Calculated properties

Within WC, Fe2PtPd (Cmcm) is found to have a net magnetic moment of 1.7 μB per atom.

MnTaB₂ (Amm2) ((010)-plane biaxial strain: +1.5%) was studied in DFT (PBEsol), where its net magnetic moment equals 0.5 μB per atom.

NiCo₆Ru (Pm) was studied in TPSS, where its net magnetic moment equals 1.3 μB per atom.

L12 NiFe₃ (Pm3̄m) (+0.5% [001] uniaxial strain) was studied in WC, where its net magnetic moment equals 1.4 μB per atom.

Within r2SCAN meta-GGA, Pt₃Co₃FeMn (P4mm) is found to have a net magnetic moment of 1.6 μB per atom.

Mn2PCl (Cm) (+1.2% biaxial strain in the (001) plane) was studied in DFT (PBEsol), where its net magnetic moment equals 0.0 μB per atom.

Fe₂Th (Fd3̄m) (lattice parameters set to ThOs₂ values) was studied in DFT (PBEsol), where its net magnetic moment equals 1.1 μB per atom.

Ni₂Cr₂Nb₂C (I4̄m2) was studied in DFT (PBE), where its net magnetic moment equals 0.0 μB per atom.

Within DFT (PBEsol), Ni₂Pt₃CoFe₂ (Pmm2) (remark: doubtful) is found to have a net magnetic moment of 1.3 μB per atom.

RhCoSr₃O₆ (C2/c) was studied in PBE+U, where its net magnetic moment equals 0.2 μB per atom.

Within DFT (PBEsol), Ni₃Co₂Mn (C2/m) is found to have a net magnetic moment of 1.4 μB per atom.

AlMn₂As (P2₁) was studied in DFT (PBE), where its net magnetic moment equals 1.0 μB per atom.

Mo₂NaO₄ (Fd3̄m) was studied in DFT (PBEsol) (remark: not the ground state), where its net magnetic moment equals 0.4 μB per atom.

Within PBE+U, MnTlBO₃ (P6₃/mmc) is found to have a net magnetic moment of 0.0 μB per atom.

NiFe (P-6m2) (-2.4% uniaxial strain along [1-100]) was studied in DFT-LDA, where its net magnetic moment equals 1.4 μB per atom. When unstrained NiFe (alloy, Fm-3m) is measured, the saturation moment per atom is 1.64 μB (magnetic induction).

GaMn (Pm3̄m) was studied in DFT (PBE) (remark: not the ground state), where its net magnetic moment equals 0.0 μB per atom.